| crystal | symmetry | system | observed | method | remark | magnetization M [μB/atom] |
|---|---|---|---|---|---|---|
| Na2Li2MoO4 | C2/m | - | - | N12 | - | 0.22 |
| CuCo5 | Cmmm | - | - | optB88-vdW | - | 1.34 |
| CaRuO4 | I41/a | - | - | LAK | not the ground state | 0.33 |
| Co9B2Ge4 | I-42m | +4.5% uniaxial strain along [001] | - | BEEF-vdW | - | 0.37 |
| ScFeO3 | R-3c | - | - | SCAN+rVV10 | - | 1.00 |
| Ti2VIr2CoAl2 | P-4m2 | P-4m2 order with 100% unlike pairs | - | r²SCAN | - | 0.50 |
| CrAsS4 | C2/m | started as C2/m (form 2) | - | r2SCAN+rVV10 | - | 0.43 |
| LaSm3N4 | Pm-3m | -3.6% uniaxial strain along [110], other dimensions held | - | HISS | - | 1.88 |
| Fe9Ge | C2/m | +1.6% uniaxial strain along [001] | - | r²SCAN | - | 2.24 |
| Ba2SrFeS6 | I4/m | - | - | HSE06 | - | 0.40 |
| Ce2PdIn8 | P4/mmm | -3% uniaxial strain along [100] | - | GGA-PBEsol | - | 0.11 |
| ErZrBi | P4/nmm | at 4.5 GPa | - | r²SCAN | - | 0.90 |
| CrTiTaC3 | Imm2 | - | - | r²SCAN | - | 0.40 |
| MnAgF6 | R-3 | on the lattice of ReAgF6 | - | HSE06 | - | 0.50 |
| CsMnO2 | Fd-3m | - | - | HSE06 | - | 1.00 |
| CrFe5Al4 | P4/mmm | +2.25% uniaxial strain along [001] | - | MN15-L | doubtful | 0.78 |
| BaAg2VTeS2Se | P1 | - | - | EV93 | - | 0.12 |
| GdZnAsO | P4/nmm | - | - | LDA+U+SOC | - | 1.74 |
| Zr2FeZn3 | P63/mmc | - | - | LDA+SOC | - | 0.14 |
| WFe2Zn | P4/mmm | - | - | PBEsol+SOC | - | 0.63 |
| Ta3Co2Mo4 | P-3m1 | on the lattice of Ta3W2Mo4 | - | GGA-PBEsol | - | 0.40 |
| Ti2Co4CuRh | P4/mmm | at 2.5 GPa | - | r²SCAN | doubtful | 0.46 |
| CdMnOS | Pmmn | spins parallel | - | LDA | - | 0.85 |
| Al4MnPd5 | P4/mmm | - | - | PBEsol+SOC | not the ground state | 0.43 |
| Pd4CoIr7 | C2 | - | - | v2-sregTM | - | 0.23 |
| Fe5Co3PtNi | P4mm | - | - | WC | - | 1.94 |
| USn | R-3m | - | - | GGA-PBEsol | - | 1.06 |
| BaIrGeO6 | P312 | +2% biaxial strain in the (0001) plane, other dimensions held | - | vdW-DF-C09 | - | 0.17 |
| FePd7 | Fm-3m | - | - | HSE06 | - | 0.74 |
| Li2MnTeO6 | R3 | spins parallel | - | r²SCAN | - | 0.30 |
| Fe3Pt | P2/m | - | Fe0.75Pt0.25 (Pm-3m): saturation moment per atom = 2.15 μB | WC | - | 2.10 |
| CePt | Cmcm | +3.6% uniaxial strain along [100], other dimensions held | - | r²SCAN | - | 0.47 |